When Ta3Mo [Immm] is calculated with DFT (r2SCAN), the e-ph coupling constant is 0.562 and the conduction-electron mean free path at 300 K is 6.039 nm.

We ran PET-OMAD-S+D3(BJ) (machine-learned potential) on Zn4S3Se [Amm2] and found that its average lattice thermal conductivity at 300 K is 18.98 W m⁻¹ K⁻¹ and its mean phonon thermal conductivity κph at 300 K, excluding phonon-isotope scattering is 20.12 W m⁻¹ K⁻¹.

We ran PET-MAD-S 1.6 (machine-learned potential) on Fe2GaV [Fm-3m] (remark: without LO-TO splitting) and found that its highest phonon wavenumber at q = 0 (without LO–TO splitting) is 311 cm-1.

In the lab, unstrained InP (zinc blende, F-43m) shows a highest zone-centre phonon of 305 cm⁻¹ (single crystal, 300 K, Raman scattering). We ran vdW-DF-C09 on rock-salt InP [Fm-3m] (+1% biaxial strain in the (110) plane) (remark: without LO-TO splitting) and found that its highest phonon wavenumber at q = 0 (without LO–TO splitting) is 172 cm-1.

We ran hybrid DFT (HSE06) on Al1 Ga2 In2 Sb5 [R3m, no. 160] and found that its theoretical minimum direct band gap is 0.347 eV and its directional harmonic mean hole mass ⟨1/mh*⟩⁻¹ is 0.076 mₑ.

When Re1 Si1 Ta1 [P-62m, no. 189] is calculated with TPSS, the DOS near EF (about ±0.2 eV) is 0.661 states/eV per atom.

We ran PBEsol+U on Li3 O4 U1 [I4/mmm, no. 139] and found that its magnetic moment is 0.12 Bohr magnetons per atom.

We ran hybrid DFT (HSE06) on B1 Co1 [Cmcm, no. 63] and found that its DOS near EF (about ±0.2 eV) is 0.178 states/eV per atom and its average band velocity magnitude at EF is 4.671 10⁵ m/s.